1. SnTaS3 (P-1): r²SCAN+rVV10 rigidity modulus 16 GPa, E-modulus 42 GPa
2. CaMg4Bi2Te2 (P-3m1): r²SCAN+rVV10 net spin moment 0.00 μB per atom
3. MgHg4SeS4 (I-4): QSGW theoretical energy gap 1.50 eV
4. CaSc3O5 (Cmcm), (131)-oriented surface: r2SCAN specific surface energy 1.20 J m-2
5. NaAlO2 (Cm): r2SCAN theoretical density 2.77 g/cc, decomposition energy (negative if stable) 43 meV per atom, E_coh 5.36 eV atom⁻¹; vs experimental value: NaAlO2 (β, Pna21): density 2.693 g/cm³
6. RbAgIn2O4 (P-3m1): r2SCAN cell volume per atom 15.2 Å^3/atom
7. Mn2Pt2Cu3 (C2/m): r2SCAN formation enthalpy -0.34 eV atom⁻¹
8. MnGaSbO6 (P42nm): r²SCAN+U net spin moment 0.33 μB per atom
9. Y4Sc3S8 (C2/m): r2SCAN rigidity modulus 56 GPa, E-modulus 138 GPa
10. Al5Ge (Cmmm): r2SCAN theoretical density 3.54 g/cc, decomposition energy (negative if stable) 105 meV per atom, E_coh 3.54 eV atom⁻¹, DOS at the Fermi level 0.37 per eV per atom
11. Pt4In (P4/m): r2SCAN cell volume per atom 16.0 Å^3/atom
12. Hf2TaW3 (P-3m1), (12-32)-oriented surface: r2SCAN E_vac − EF 3.96 eV
13. Rb2SiBr4 (P21/m): r2SCAN theoretical density 3.39 g/cc, decomposition energy (negative if stable) 139 meV per atom, E_coh 2.97 eV atom⁻¹
14. HfGe2 (hafnium digermanide) (P6222): r²SCAN+rVV10 bulk modulus 130 GPa
15. Fe2Al (P-3m1): r2SCAN formation enthalpy -0.14 eV atom⁻¹
16. La4PtSe3 (Cmmm): r²SCAN+rVV10 net spin moment 0.00 μB per atom
17. W5Re2C7 (C2): r2SCAN theoretical density 15.90 g/cc, decomposition energy (negative if stable) 28 meV per atom, E_coh 7.85 eV atom⁻¹, DOS at the Fermi level 0.18 per eV per atom
18. Ti2TaNb2O7(PO4)3 (P1): r2SCAN formation enthalpy -2.82 eV atom⁻¹
19. Y4CuAu3Si4 (P63/mmc), (10-12)-oriented surface: r2SCAN specific surface energy 1.43 J m-2
20. KNaSb2S4 (C2): r²SCAN+rVV10 rigidity modulus 11 GPa, E-modulus 29 GPa
21. TiO2 (titania) (Cmcm): r2SCAN bulk modulus 199 GPa; vs experimental value: TiO2 (rutile, P42/mnm): bulk modulus 211 GPa
22. CdSc7In8Te16 (C2/m): r²SCAN+rVV10 theoretical density 5.87 g/cc, decomposition energy (negative if stable) 32 meV per atom, E_coh 3.79 eV atom⁻¹, DOS at the Fermi level 0.07 per eV per atom
23. Ba4Nb12O19 (Pmmm): r2SCAN rigidity modulus 106 GPa, E-modulus 270 GPa
24. CaCu5RuV6O23 (P21): r²SCAN+U+rVV10 theoretical Eg^dir 1.15 eV
25. YInO3 (yttrium indium oxide) (R-3): HSE06+D3 cell volume per atom 13.3 Å^3/atom; vs experimental value: YInO3 (P63cm): volume 13.86 Å³/atom (diffraction)
26. Hf9Ti3Os8Pd8 (C2/m): r2SCAN decomposition energy (negative if stable) 53 meV per atom, DOS at the Fermi level 0.31 per eV per atom
27. CaY2ZnAl2Hf2O12 (I-42d): an estimate of Ce³⁺'s light (r²SCAN+U ΔSCF and a learned potential's force constants, scaled to measurement) predicted energy of the 5d–4f luminescence of Ce³⁺ 2.85 eV
28. Nb9Mo2C9 (P-1): r2SCAN rigidity modulus 164 GPa, E-modulus 401 GPa
29. Sr3MgHfSi3O12 (Ia-3): r2SCAN theoretical density 5.01 g/cc, decomposition energy (negative if stable) 43 meV per atom, E_coh 6.37 eV atom⁻¹
30. BaCuMgInSe4 (I-4): r2SCAN cell volume per atom 26.9 Å^3/atom
31. Mg2Ti18Al4C15 (C2/m): r2SCAN formation enthalpy -0.83 eV atom⁻¹
32. RhPtSb (Pnma): r2SCAN bulk modulus 171 GPa